Calculated properties

AuAsS (space group Pnma, orthorhombic); GGA-PBEsol; volume per atom: 22 Å³/atom
Mg4Au4Cd3Ga (space group P-43m); TM; volume per atom: 21 Å³/atom
HfZrN$_{2}$O (space group I4mm, tetragonal), +1.5% uniaxial strain along [110]; BEEF-vdW; volume per atom: 18 Å³/atom
Cu$_{2}$AuBiSe$_{4}$ (space group I$\bar{4}$2m, tetragonal); HSE06; volume per atom: 25 Å³/atom
SiSe$_{2}$ (space group I4/mcm, tetragonal); r²SCAN+D3(BJ); volume per atom: 30 Å³/atom; vs expt.: SiSe2 (Ibam): volume 28.28 Å³/atom (diffraction)
CdGa2 (space group I41/amd); PET-OMat-S (machine-learned potential); volume per atom: 21 Å³/atom
Sr$_{2}$Mg$_{2}$HfScAu$_{4}$ (space group C222, orthorhombic); optPBE-vdW; volume per atom: 25 Å³/atom
half-Heusler YNiBi (space group F-43m), at 2 GPa; LDA; volume per atom: 21 Å³/atom
In$_{5}$GaAs$_{6}$ (space group P$\bar{4}$m2, tetragonal); GGA-PBEsol; volume per atom: 27 Å³/atom
CuAu-ordered CuInS$_{2}$ (space group P$\bar{4}$m2, tetragonal); LDA; volume per atom: 20 Å³/atom; vs expt.: CuInS2 (I-42d): volume 21.22 Å³/atom (diffraction)
BaAg$_{2}$MoS$_{4}$ (space group I222, orthorhombic); BEEF-vdW (remark: not the ground state); volume per atom: 25 Å³/atom
TaRu$_{5}$ (space group P$\bar{6}$2m, hexagonal); PET-OMAD-S (machine-learned potential); volume per atom: 14 Å³/atom
Ni2C (space group Pnnm); GGA-PBEsol; volume per atom: 9 Å³/atom
BeAu2I3Br (space group Cm); GGA-PBEsol; volume per atom: 32 Å³/atom
GeO$_{2}$ (space group Pna2$_{1}$, orthorhombic), -1% uniaxial strain along [100]; r²SCAN; volume per atom: 15 Å³/atom; vs expt.: unstrained GeO2 (P42/mnm): volume 9.22 Å³/atom (diffraction)
rhombohedral perovskite CsGeI$_{3}$; TPSS; volume per atom: 45 Å³/atom; vs expt.: volume 42.79 Å³/atom (293 K, diffraction)
FeAl$_{2}$ (space group Fddd, orthorhombic); r²SCAN+rVV10; volume per atom: 12 Å³/atom
alpha-GaN, -2% biaxial strain in the (10-10) plane; Tersoff (force field); volume per atom: 11 Å³/atom; vs expt.: unstrained GaN (P63mc): volume 11.52 Å³/atom (diffraction)
ZnTe (space group F$\bar{4}$3m, cubic), +2.4% uniaxial strain along [001]; r²SCAN; volume per atom: 29 Å³/atom; vs expt.: unstrained ZnTe (F-43m): volume 28.22 Å³/atom (diffraction)
KAlC$_{2}$O$_{6}$ (space group R$\bar{3}$, rhombohedral); r²SCAN; volume per atom: 11 Å³/atom
Li4CuNBrCl (space group Imm2), -0.5% biaxial strain in the (010) plane; PET-OMat-S+D3(BJ) (machine-learned potential); volume per atom: 15 Å³/atom
SiZr2TiO8 (space group Cmm2); GGA-PBEsol; volume per atom: 11 Å³/atom
AgAl$_{3}$ (space group C2/c, monoclinic); GGA-PBEsol; volume per atom: 16 Å³/atom
moncheite (PtTe$_{2}$), -1% uniaxial strain along [11-20]; HSE12+SOC; volume per atom: 26 Å³/atom; vs expt.: unstrained PtTe2 (P-3m1): volume 24.43 Å³/atom (diffraction)